| crystal | space group | system | theory | remark | result | measured |
|---|---|---|---|---|---|---|
| BeSe | P42/mnm | - | DFT-LDA | - | calculated band gap 2.63 eV | BeSe (adamantine, F-43m): band gap = 4.3 eV (300 K) |
| CaO<sub>3</sub>Ti | #148 | - | DFT-LDA | - | calculated band gap 3.60 eV | CaO3Ti (Pnma): band gap = 3.24 eV (powder, diffuse reflectance) |
| AsCuMn | #129 | (001)-plane biaxial strain: -3% | DFT (PBEsol) | not the ground state | calculated band gap 0.00 eV | - |
| γ′-AlNi<sub>3</sub> | #221 | (110)-plane biaxial strain: +1.2% | DFT (PBEsol) | - | net spin moment 0.18 μB/atom | unstrained AlNi3 (Pm-3m): net moment = 0.0563 μB/atom (at a low temperature) |
| AuLaO<sub>2</sub> | #166 | at 4 GPa | r2SCAN meta-GGA | without LO-TO splitting | highest-frequency Γ mode without LO–TO splitting 663 cm^-1 | - |
| calcite-type BGaO<sub>3</sub> | - | - | DFT (PBEsol) | without LO-TO splitting | highest-frequency Γ mode without LO–TO splitting 1232 cm^-1 | - |
| Ti4Mg3 | P6/mmm | - | HSE06 hybrid DFT | - | average volume per atom 18.5 Å3/atom | - |
| shcherbinaite (O<sub>5</sub>V<sub>2</sub>) | - | - | MACE-MPA-0 (machine-learned potential) | doubtful: it relaxed to a cell whose proportions differ from the given one's by over 8% | average volume per atom 14.3 Å3/atom | volume = 12.80 Å³/atom (292 K, diffraction) |